Simulation summary

Compound  Space group  System  Theory  Remark  Result  experimental value
Cu1 Hf1 Pd1 Pt1  #119  -  MS1  -  density of states N(E) averaged over approximately EF ± 0.4 eV 0.350 states/eV per atom  -
Pt1 S4 Sn2 Te4 Ti1  #8  -  HSE06  -  calculated energy gap 0.00 eV  -
Ir1 Ru3(11-20) slab  #187  5.4 Å thick  HSE06  doubtful: it includes the strain energy of another functional's geometry  specific surface energy 3.74 J m-2  -
Ca1 Pt1 Ru1 Si2  #119  substitutional Al impurity at the Si site, on 1 of 10 sublattice sites  PBEsol  -  density of states N(E) averaged over approximately EF ± 0.4 eV 0.370 states/eV per atom  -
Hf3 N2 Sn1  #194  neutral Sn vacancy, periodic cell with 36 atoms  r²SCAN+SOC  -  density of states N(E) averaged over approximately EF ± 0.4 eV 0.340 states/eV per atom  -
Cu2 O3 Si1(110) slab  #36  4.7 Å thick  GW (G0W0 from PBEsol)  -  calculated minimum vertical band gap 3.740 eV  -
B2 F2 O3 Sn1  #8  -  rev-vdW-DF2  -  V/N 10.4 Å³ per atom  -
Rb2TeO2F4  I4/m  Sr substituting for Rb, 1 in 8  AM05  doubtful: it includes the strain energy of another functional's geometry  energy of substitution -1.43 eV  -
Al2 Cu1 Pd6(001) slab  #69  12.1 Å thick  HSE06  -  density of states N(E) averaged over approximately EF ± 0.2 eV 0.213 states/eV per atom  -
Ag1 Sc4 Zn1(101) slab  #123  9.4 Å thick  PBEsol  -  workfunction 3.13 eV  -
SrPd2ZnAl  I-4m2  (100) surface, 8.3 Å film  r²SCAN+D3(BJ)-ATM  -  density of states N(E) averaged over approximately EF ± 0.2 eV 0.469 states/eV per atom  -
zirconia(110) slab  #12  9.0 Å thick  r2SCAN  -  specific surface energy 0.85 J m-2  ZrO2 (monoclinic, P21/c): mean surface energy = 3.4 J/m² (surface enthalpy, anhydrous surface, averaged over facets, calorimetry on nanoparticles)
P2 Pd8 Sb1(100) slab  #12  3.5 Å thick  r2SCAN  -  mean nearest-neighbour distance 2.398 angstrom; z_max − z_min of the slab's atomic positions 2.587 angstrom; shortest interatomic distance d_min 2.308 angstrom  -
Ca3 Pt4 Si2  #12  -  SevenNet-0 (machine-learned potential)  -  V/N 20.6 Å³ per atom  -
La4CoBi2  Cmmm  -  BEEF-vdW  -  density of states N(E) averaged over approximately EF ± 0.4 eV 0.819 states/eV per atom  -
In4 Sn5  #12  -  r2SCAN  -  density of states N(E) averaged over approximately EF ± 0.2 eV 0.444 states/eV per atom  -
In3 Pt12 Ti1  #123  neutral Pt vacancy (site 3 of 5), 32-atom host supercell, chemical potentials taken from the elemental phases  r²SCAN+rVV10  doubtful: it includes the strain energy of another functional's geometry  E_f 1.48 eV  -
Rh2 Ru1 Zr3  #164  substitutional Ti impurity at the Zr site (next to 5 Rh and 3 Ru), on 1 of 18 sublattice sites  PBEsol  -  density of states N(E) averaged over approximately EF ± 0.4 eV 0.875 states/eV per atom  -
HfZrS2Se2  Cm  sheet, 2 layers  sX-LDA  -  calculated energy gap 1.04 eV  -
C7 Nb3 Ta1 Ti3  #160  substitutional N impurity at the C site (site 5 of 7), x_N = 4.76%  PBEsol  -  density of states N(E) averaged over approximately EF ± 0.4 eV 0.305 states/eV per atom  -
Ga1 In4 P1 Sb4  #8  neutral Sb vacancy (site 1 of 4), 30-atom host supercell, chemical potentials taken from the elemental phases  r2SCAN  -  E_f 2.59 eV  -
Cu2 Hg1 In2 S5  #8  -  PBEsol  without LO-TO splitting  highest-frequency Γ mode without LO–TO splitting 333 cm^-1  -
B2 C1 Pt2 Th1  #139  -  r2SCAN  -  cell length a 3.825 angstrom; c-axis lattice parameter 10.92 angstrom; crystallographic density Dx 13.63 g/cm3; mean nearest-neighbour distance 1.956 angstrom; shortest interatomic distance d_min 1.490 angstrom  a = 3.83, c = 10.86 Å (polycrystal, powder X-ray diffraction)
Al2 Ni1  -  slab cut parallel to the (100) plane, thickness ≈ 13 Å, indexed as {111} in the underlying cubic cell, Ga substituted for the outermost Al  r2SCAN  -  workfunction 4.56 eV  -
InGaAs2  P-4m2  (100) surface, 6.2 Å film  r²SCAN+D3(BJ)-ATM  -  CBM depth below vacuum 4.59 eV  -
F6 Ir1 Zn1  #148  substitutional Nb impurity at the Ir site, on 1 of 4 sublattice sites  r²SCAN+rVV10  -  net spin magnetic moment per cell 2 μB; max. atomic spin moment ms 0.399 μB  -
Al1 Ga1 Ru4 Sc2  #123  -  r2SCAN  -  cell length a 4.369 angstrom; c-axis lattice parameter 6.187 angstrom  -
Co1 F3 Na1  #62  -  HSE06  not the ground state  cell length a 5.613 angstrom; unit-cell edge length b 7.816 angstrom; c-axis lattice parameter 5.444 angstrom; crystallographic density Dx 3.864 g/cm3; mean nearest-neighbour distance 2.093 angstrom; shortest interatomic distance d_min 2.044 angstrom  a = 5.606, b = 7.786, c = 5.422 Å (293 K, diffraction, on the paper's own axes)
Ga1 N1 Zr2  #160  neutral N vacancy, 28-atom host supercell, chemical potentials taken from the elemental phases  HSE06  doubtful: it includes the strain energy of another functional's geometry  E_f 4.61 eV  -
Co1 Pt8(100) slab  #139  4.1 Å thick  PBEsol+SOC  doubtful  workfunction 5.27 eV  -
Ba1 P1 Pd1  #187  -  rev-vdW-DF2  doubtful  density of states N(E) averaged over approximately EF ± 0.4 eV 0.712 states/eV per atom  -
Cl1 H1 O1 Rb2  #11  -  r2SCAN  -  E_form -1.73 eV/atom  -